With DFT (r2SCAN), we obtain for cubic AlFeCo2 [Fm-3m] (biaxially strained by -3% in the (001) plane, cell otherwise fixed) a net magnetic moment μ of 1.3 μB per atom. In experiments on unstrained AlFeCo2 (L2_1, Fm-3m), the saturation moment per atom is 1.23 μB.
Calculations on Pb2CdI6 [P-31m] (at 6 GPa) with TASK yield a computed E_gap of 2.4 eV.
With WC, we obtain for hexagonal SrO [P63/mmc] (initial structure: P63/mmc) a formation enthalpy of -2.9 eV atom⁻¹. In experiments on SrO (Fm-3m), the formation enthalpy is -592 kJ/mol (298 K, Kubaschewski thermochemical tables).
With PET-OMat-S (machine-learned potential), we obtain for orthorhombic CuW5 [Cmmm] a volume of 16 Å3/atom.
Calculations on orthorhombic NbSi2 [Cmcm] (-1.2% biaxial strain parallel to (001)) with MACE-MPA-0 (machine-learned potential) yield an elastic strain energy of 2.829 meV/atom and a mean in-plane stress σ_∥ (positive = tensile) of -2.540 GPa.
Calculations on orthorhombic GaO [Immm] with DFT (r2SCAN) yield a ⟨ε_∞⟩ of 4.475 and a mean long-wavelength refractive index of 2.115.
Calculations on Ti2WIn [P4/mmm] (+2% uniaxial strain along [110]) with DFT (PBEsol) (remark: without LO-TO splitting) yield a highest phonon wavenumber at q = 0 (without LO–TO splitting) of 288 1/cm.
Calculations on tetragonal In2ZnLa3 [P4/mmm] (+1.5% biaxial strain parallel to (001)) with DFT (r2SCAN) (remark: without LO-TO splitting) yield a highest phonon wavenumber at q = 0 (without LO–TO splitting) of 112 1/cm.
With WC, we obtain for cubic AuNbTaHf [F-43m] a density of states within about 0.2 eV of the Fermi energy of 0.870 states/eV per atom and an average v_F of 3.288 10⁵ m/s.
With DFT (PBEsol), we obtain for YAgS2 [C2/m] a ⟨ε_∞⟩ of 7.344 and a mean long-wavelength refractive index of 2.710.
Calculations on tetragonal AlNiRuNb [I-4m2] with PET-OMat-S (machine-learned potential) yield a C44 of 83.40 GPa, a Hill-averaged Poisson ratio of 0.363, a polycrystalline longitudinal elastic wave velocity v_l of 5.810 km s⁻¹, a S-wave velocity of the polycrystalline material of 2.692 km s⁻¹ and a Debye temperature from elastic constants of 372.0 K.
Calculations on orthorhombic Pb2W6GeP3 [Cmm2] with DFT (PBEsol) yield a bulk modulus of 154 GPa.
With DFT (r2SCAN), we obtain for Ti3Cu4 [I4/mmm] (+1% biaxial strain in the (001) plane) a density of states within about 0.2 eV of the Fermi energy of 0.398 states/eV per atom, a spin polarisation near the Fermi level of -6.50 %, a largest on-site spin moment of 0.377 μ_B, an elastic strain energy of 1.761 meV/atom and a mean in-plane stress σ_∥ (positive = tensile) of 2.169 GPa. When unstrained Ti3Cu4 (I4/mmm) is measured, the ordered moment is 0.17 μB (single crystal, for Ti, 5 K, single-crystal neutron diffraction).
Calculations on monoclinic Mo3S2SeTe3 [Cm] with r²SCAN+D3(BJ) yield a formation enthalpy of -0.6 eV atom⁻¹.
With r²SCAN+rVV10, we obtain for hexagonal Zn3PtMg3Ge2 [P-62m] a density of states within about 0.2 eV of the Fermi energy of 0.262 states/eV per atom.
With r²SCANh, we obtain for tetragonal ScMgNO [P4/mmm] (at 3 gigapascals) a computed minimum direct band gap of 1.945 eV.
With DFT (PBEsol), we obtain for FeTiF6 [P-1] (remark: not the ground state) a formation enthalpy of -2.9 eV atom⁻¹.
With DFT (r2SCAN), we obtain for rutile VO2 [P42/mnm] (-1% uniaxial strain along [110]) a volume of 10 Å3/atom. As measured, unstrained VO2 (P42/mnm) has a volume of 9.77 Å³/atom (diffraction).
With DFT (PBEsol), we obtain for rhombohedral FeLa2Ba [R3m] (remark: without LO-TO splitting) a highest phonon wavenumber at q = 0 (without LO–TO splitting) of 122 1/cm.
With DFT (LDA), we obtain for tetragonal TaTi4C4 [I4/m] a formation enthalpy of -0.9 eV atom⁻¹.
With HSE12s, we obtain for tetragonal Ga2Hg2Sr [I4/mmm] a wavenumber of the lowest-lying optical phonon at the Brillouin zone centre (negative if imaginary) of 25.40 1/cm.
With hybrid DFT (HSE06), we obtain for monoclinic VYOSe2 [C2/m] (at 5 gigapascals) a volume of 17 Å3/atom.
Calculations on VMnIrPt [Pmmm] with DFT (PBEsol) (remark: doubtful) yield a bulk modulus of 258 GPa.
Calculations on rhombohedral InB4NSb4 [R3m] with PET-MAD-S 1.6 (machine-learned potential) yield a bulk modulus of 97 GPa.